Calculated properties

In the lab, unstrained Sb2SeTe2 (alloy, R-3m) shows a band gap of 0.38 eV (4.2 K, infrared transmission). Within vdW-DF-cx, rhombohedral Sb2SeTe2 (R3m, rhombohedral) (-1% [11-20] uniaxial strain) (remark: doubtful) is found to have a calculated electronic band gap of 0.20 eV.
Within DFT (PBEsol), GeSiC2 (P63mc) is found to have a V/N of 11.1 Å3/atom.
trigonal TiMo2SiC4 (P3m1, trigonal) (P3m1 chemical order, 10% hetero-pairs) was studied in SevenNet-l3i5 (machine-learned potential), where its formation energy from the elements equals 0.15 eV per atom.
Sn2GeSi3N8 (C2) was studied in DFT (PBE), where its unit cell dimension a equals 9.722 Å, its lattice parameter b equals 6.924 Å, its cell length c equals 6.826 Å, its ρ_calc equals 5.103 g cm⁻³, its mean distance to the closest neighbouring atom equals 1.804 Å and its conventional-cell β equals 134.2 °.
Within DFT (PBEsol), rhombohedral ordered Zr0.4Ti0.6N (R-3m, rhombohedral) (at 3 GPa) is found to have a V/N of 10.2 Å3/atom.
Within MACE-MPA-0+D3(BJ) (machine-learned potential), Mg3Zn2Se5 (I4/mmm) is found to have an arithmetic mean of the Voigt and Reuss shear moduli of 44.98 GPa, an E_VRH of 112.2 GPa, an elastic constant C11 of 135.2 GPa, an elastic constant C12 of 47.29 GPa, an elastic constant C13 of 40.50 GPa and an elastic constant C33 of 138.0 GPa.
Within DFT (PBEsol), rock-salt scandium antimonide (Fm-3m, cubic) is found to have an elastic constant C44 of 22.20 GPa, a Poisson's ratio νH in the Hill approximation of 0.282, an isotropic aggregate VP of 4.623 km/s, a S-wave velocity of the polycrystalline material of 2.546 km/s and a Debye temperature derived from elastic moduli of 290.8 K.
2H-tungsten diselenide (+3% [11-20] uniaxial strain) was studied in PBE+D3(BJ), where its strain energy per atom equals 9.669 meV/atom and its uniaxial tensile stress (negative in compression) equals 5.063 GPa.
orthorhombic selenium tetrachloride (P212121, orthorhombic) was studied in PBE+D3(BJ), where its calculated electronic band gap equals 2.31 eV.
As measured, LaZn (Pm-3m) has a volume of 26.37 Å³/atom (diffraction). Within SevenNet-l3i5 (machine-learned potential), cubic LaZn (Pm-3m, cubic) is found to have a V/N of 26.6 Å3/atom.
In the lab, Mg0.5Zn0.5O (alloy, P63mc) shows a band gap of 4.5 eV (film). Within HSE06@PBE, orthorhombic ordered Mg0.5Zn0.5O (Pmmn, orthorhombic) is found to have a calculated min. direct gap of 4.772 eV.
Cs2Mg5Sn3 (I4/mmm) was studied in PET-OMAD-S (machine-learned potential), where its lowest ω_opt(Γ) (< 0 if imaginary) equals -31.32 cm⁻¹.
Within DFT (PBE), trigonal LiAuB2C2 (P-3m1, trigonal) is found to have a V/N of 12.5 Å3/atom.
Within vdW-DF2, rhombohedral CoCu3 (R-3m, rhombohedral) (under biaxial strain of -1.5% in the (11-20) plane) is found to have a calculated electronic band gap of 0.00 eV.
Within bond-order (force field), Cd5SeTe4 (R3m) (-3.6% biaxial strain in the (0001) plane, other dimensions held) is found to have a strain energy per atom of 24.98 meV/atom and an average in-plane normal stress (+ tensile, − compressive) of -3.547 GPa.
tetragonal Cu2PbGeS4 (I-4, tetragonal) (under biaxial strain of -1.2% in the (001) plane) was studied in r2SCAN meta-GGA, where its V/N equals 21.6 Å3/atom.
When unstrained In2Ge2O7 (C2/m) is measured, the volume is 12.73 Å³/atom (300 K, diffraction). Within PET-OMat-S (machine-learned potential), thortveitite-type indium germanate (C2/m, monoclinic) (-0.8% [100] uniaxial strain) is found to have a V/N of 13.5 Å3/atom.
trigonal ScGaBN3 (P-3m1, trigonal) was studied in PET-OMat-S (machine-learned potential) (remark: without LO-TO splitting), where its highest-frequency Γ mode without LO–TO splitting equals 934 cm⁻¹.
hexagonal Zr3Ge3N8 (P-6, hexagonal) was studied in r2SCAN meta-GGA, where its ρ_calc equals 4.827 g cm⁻³, its mean distance to the closest neighbouring atom equals 1.911 Å, its unit cell dimension a equals 8.566 Å, its cell length c equals 3.267 Å and its average distance from the Zr site to its 4 nearest neighbors equals 2.048 Å.
Within DFT (PBE), Fe4Ni8As5 (C2/m) is found to have a unit cell dimension a of 12.81 Å, a lattice parameter b of 5.138 Å, a cell length c of 8.999 Å and a conventional-cell β of 134.4 °.
Within DFT (PBEsol), ZnIn2S4 (Ama2) is found to have an electron effective mass m* of 0.17 mₑ.
Within DFT (PBE), monoclinic AgInSn (Cm, monoclinic) ((010) plane strained biaxially by +2%, remaining dimensions unchanged) is found to have a mean distance to the closest neighbouring atom of 3.124 Å and a longest Ag–X distance (X = first-shell neighbor) of 3.191 Å.
Co6Pd (P-3m1) (+1.5% biaxial strain in the (0001) plane) was studied in WC, where its density of states within about 0.4 eV of the Fermi energy equals 0.956 states/eV per atom, its spin polarisation of the electronic states near the Fermi level equals -56.23 % and its largest local magnetic moment (spin contribution) equals 1.738 μB.
Measurements on C (Fd-3m) find a Poisson's ratio of 0.07 (diamond, indenter), a Vickers hardness of 100 GPa (diamond, microhardness), a longitudinal speed of sound of 18200 m/s, or 18.2 km/s (diamond, natural diamond), a transverse speed of sound of 12.8 km/s (diamond) and a Debye temperature of 1860 K (diamond). Within DFT (PBE), diamond (carbon) is found to have a Poisson's ratio νH in the Hill approximation of 0.069, a Vickers hardness (empirical model) of 78.98 GPa, an isotropic aggregate VP of 17.98 km/s, a S-wave velocity of the polycrystalline material of 12.24 km/s and a Debye temperature derived from elastic moduli of 2222 K.